crystal & symmetry & case & theory & remark & highest zone-center phonon [cm⁻¹] & experiment \\
\hline
AuCuIn$_{4}$ & P4/mmm, tetragonal & (110) biaxial strain, ε$_{∥}$ = +1%, ε$_{⊥}$ = 0 & DFT-HSE06 & without LO-TO splitting & 154 & - \\
Hf$_{4}$PdCu & P4/mmm, tetragonal & - & DFT-PBEsol & without LO-TO splitting & 170 & - \\
Cs$_{2}$LiTlCl$_{6}$ & Fm$\bar{3}$m, cubic & under biaxial strain of +1.5% in the (001) plane & r2SCAN+D3(BJ)-ATM & without LO-TO splitting & 265 & - \\
In$_{2}$C & P6$_{3}$/mmc, hexagonal & - & DFT-PBEsol & without LO-TO splitting & 444 & - \\
Mg$_{2}$SnGeN$_{4}$ & I$\bar{4}$, tetragonal & - & DFT-HSE06 & without LO-TO splitting & 732 & - \\
HgCd$_{3}$S$_{2}$Se$_{2}$ & R3m, rhombohedral & - & PET-MAD-S 1.6 (machine-learned potential) & without LO-TO splitting & 252 & - \\
MgHgO2 & R-3m & at 8 GPa & DFT-PBEsol & without LO-TO splitting & 709 & - \\
KCaBr$_{3}$ & Cmcm, orthorhombic & under biaxial strain of -2.25% in the (001) plane & DFT-HSE06 & without LO-TO splitting & 218 & - \\
A15 Ta$_{3}$Au & - & +1% uniaxial deformation along [001], cell otherwise fixed & EAM (force field) & without LO-TO splitting & 196 & - \\
Zn$_{3}$MoN$_{4}$ & I$\bar{4}$2m, tetragonal & - & DFT-PBEsol & without LO-TO splitting & 835 & - \\
Co$_{2}$NiSn$_{4}$ & R$\bar{3}$m, rhombohedral & - & DFT-PBEsol & without LO-TO splitting & 230 & - \\
InGa6P5As2 & R3m & - & DFT-HSE06 & without LO-TO splitting & 387 & - \\
Mg$_{2}$Pd$_{2}$Al & Immm, orthorhombic & - & HSEsol & without LO-TO splitting & 382 & - \\
NaMg$_{4}$PAs$_{2}$ & P4/mmm, tetragonal & - & DFT-PBEsol & without LO-TO splitting & 322 & - \\
Ag$_{2}$HgGeS$_{4}$ & I$\bar{4}$2m, tetragonal & under biaxial strain of -1% in the (001) plane & DFT-PBEsol & without LO-TO splitting & 369 & - \\
ordered In$_{0.25}$Ga$_{0.75}$P & R3m, rhombohedral & - & DFT-r2SCAN & without LO-TO splitting & 385 & - \\
V$_{2}$Au & C2/m, monoclinic & -1.6% [001] uniaxial strain & DFT-PBEsol & without LO-TO splitting & 312 & - \\
SrSi2-type BaSi$_{2}$ & - & under biaxial strain of -1.2% in the (001) plane & DFT-PBEsol & without LO-TO splitting & 380 & BaSi2 (orthorhombic, Pnma): highest zone-centre phonon = 486 cm⁻¹ (film, Raman microscopy) \\
TaWMo2C4 & P3m1 & - & DFT-PBEsol & without LO-TO splitting & 742 & - \\
RbCu$_{2}$VS$_{4}$ & Ama2, orthorhombic & shear strain of +6.75% between the [100] and [010] directions & DFT-HSE06 & without LO-TO splitting & 496 & - \\
AcAgOSe & P4/nmm, tetragonal & under biaxial strain of +1.5% in the (110) plane & r2SCAN+D3(BJ) & without LO-TO splitting & 426 & - \\
ordered Hf$_{0.2}$Ti$_{0.8}$S$_{2}$ & C2/m, monoclinic & - & r2SCAN+rVV10 & without LO-TO splitting & 375 & - \\
inverse Heusler Mn$_{2}$RuSn & F$\bar{4}$3m, cubic & - & PET-OMat-S (machine-learned potential) & without LO-TO splitting & 221 & - \\
BaSiF$_{6}$ & R$\bar{3}$m, rhombohedral & +1% [0001] uniaxial strain & DFT-r2SCAN & without LO-TO splitting & 714 & - \\
Al$_{2}$CO & P$\bar{4}$m2, tetragonal & - & MACE-MPA-0 (machine-learned potential) & without LO-TO splitting & 774 & - \\
Rb$_{2}$ZnBr$_{4}$ & I4/mmm, tetragonal & - & AM05 & without LO-TO splitting & 171 & - \\
MgAlIn$_{2}$ & I$\bar{4}$m2, tetragonal & under biaxial strain of -1.5% in the (001) plane & DFT-PBEsol & without LO-TO splitting & 203 & - \\
MgZr$_{3}$P & Pm$\bar{3}$m, cubic & - & DFT-PBEsol & without LO-TO splitting & 510 & - \\
ZnS & P3m1 & - & DFT-PBEsol & without LO-TO splitting & 339 & ZnS (F-43m): highest zone-centre phonon = 276.9 cm⁻¹ (inelastic neutron scattering at room temperature) \\
Al3BN2P2 & P3m1 & - & DFT-r2SCAN & without LO-TO splitting & 869 & - \\
Zr$_{2}$Si & I4/mcm, tetragonal & - & DFT-r2SCAN & without LO-TO splitting & 339 & - \\
SnSi$_{6}$C$_{7}$ & I$\bar{4}$m2, tetragonal & - & DFT-PBEsol & without LO-TO splitting & 905 & - \\